HfZr2TiO8 (space group C222), ε_[100] = -3%, uniaxial / r2SCAN meta-GGA / lattice parameter a 5.407 angstrom / b 10.52 angstrom / c-axis length 5.667 angstrom / D_calc 5.532 g/cm^3 / average distance from each atom to its closest neighbor 2.005 angstrom / minimum first-shell coordination distance d_min of Hf 2.061 angstrom
In2Al5As5Sb2 (space group R3m), +2% biaxial strain in the (0001) plane / DFT (PBE) / atomic volume 27.9 Å³ per atom
δ-Pd2Al3, (11-20) plane strained biaxially by -1.5% / DFT (PBEsol) / lattice parameter a 4.166 angstrom / c-axis length 5.086 angstrom / D_calc 6.297 g/cm^3 / average distance from each atom to its closest neighbor 2.496 angstrom / minimum first-shell coordination distance d_min of Pd 2.491 angstrom / longest center-to-vertex distance in the Pd coordination polyhedron 2.906 angstrom [expt.: unstrained Pd2Al3 (P-3m1): a = 4.227, c = 5.167 Å; unstrained Pd2Al3 (P-3m1): density = 6.132 g/cm³ (X-ray)]
Sb2S3 (space group C2/m), ε_[100] = -3%, uniaxial / PBE0@PBE / calculated Eg 1.92 eV [expt.: unstrained Sb2S3 (orthorhombic layered stibnite, Pnma): band gap = 1.73 eV (single crystal, UV-visible absorption)]
ZnGeSn2N4 (space group I-4), (001) plane strained biaxially by -0.8% / DFT (PBEsol) / atomic volume 13.9 Å³ per atom
Hf2Nb (space group P-3m1) / PET-OMat-S (machine-learned potential) / lowest ω_opt(Γ) (< 0 if imaginary) -68.11 1/cm
ZnCrSi (space group C2) / DFT (PBEsol) / mean density of states in a window of roughly ±0.2 eV centred on EF 0.845 states/eV per atom / spin polarization around the Fermi energy -6.90 % / highest spin magnetic moment among all atomic sites 0.896 μ_B
Cs2LiLaCl6 (space group P4/mmm), (001) plane strained biaxially by -3% / r²SCAN0 / calculated direct band gap 6.000 eV